Computed values

Crystal & Space group & Case & Theory & Remark & Result & measured \\
\hline
3R-CuScO2 & - & - & r2SCAN+D3(BJ) & - & average electron effective mass 0.68 m₀ & - \\
BaCaTaNbO6 & F-43m & +3% uniaxial strain along [001] & HISS+SOC & - & cell volume per atom 13.3 Å³ per atom & - \\
K2Ag3Br5 & C2/m & - & HSE & - & calculated band gap 3.24 eV & - \\
cubic BaSi2 & - & 4.5 GPa & r²SCAN & doubtful: the gap is so narrow that the bands may be crossed or inverted & calculated band gap 0.14 eV & BaSi2 (Pnma) at ambient pressure: band gap 1.24 eV (diffuse reflectance) \\
Ti4CoHg3 & P4/mmm & - & HSE & - & E_f -0.23 eV per atom & - \\
Sc3Ni & Cmcm & -3% equibiaxial strain in (001) & r²SCAN & - & cell volume per atom 20.1 Å³ per atom & - \\
MgPb3S2SeTe & I4mm & - & MS1 & - & strong optical absorption onset E_onset at 10 μm⁻¹ 1.605 eV; 589 nm reflectivity 46.00 %; real refractive index (589 nm) 4.620; extinction coefficient k at 589 nm 1.625; real refractive index (193 nm) 1.252; extinction coefficient k at 193 nm 1.848 & - \\
CrCoPt6 & P4mm & +2% biaxial strain in the (001) plane & r²SCAN & - & cell volume per atom 14.9 Å³ per atom & - \\
Hf8Ru3Pd & P4/mmm & - & r²SCAN & - & E_f -0.50 eV per atom & - \\
Ni2Au2In5Bi & P3m1 & - & HSE & doubtful: it relaxed to a cell whose proportions differ from the given one's by over 8% & calculated band gap 0.00 eV & - \\
PuI3 & - & 2D sheet & GGA-PBEsol & - & E_f -1.38 eV per atom & - \\
Ag3InAl2Se6 & I-42d & - & HSE & - & E_f -0.70 eV per atom & - \\
ordered Sn0.25Ge0.75Se & I4/mmm & - & r²SCAN & - & lattice parameter along the a axis 5.731 Å; unit-cell parameter c 11.44 Å; theoretical density 5.767 g/cm^3; mean NN distance 2.831 Å & - \\
TaVP2O10 & P4mm & 4 GPa & HSE & - & calculated minimum direct band gap 3.193 eV; median energy of optical transitions 9.354 eV & - \\
TiAgCo2 & P4/mmm & - & HSE & doubtful & density of states N(E) averaged over approximately EF ± 0.2 eV 0.347 states/eV per atom; spin polarization ratio near the Fermi energy 16.38 %; largest atomic spin magnetic moment 1.822 μB & - \\
Sn2TiSe3Te3 & Cm & - & SCAN & doubtful: it includes the strain energy of another functional's geometry & E_f -0.42 eV per atom & - \\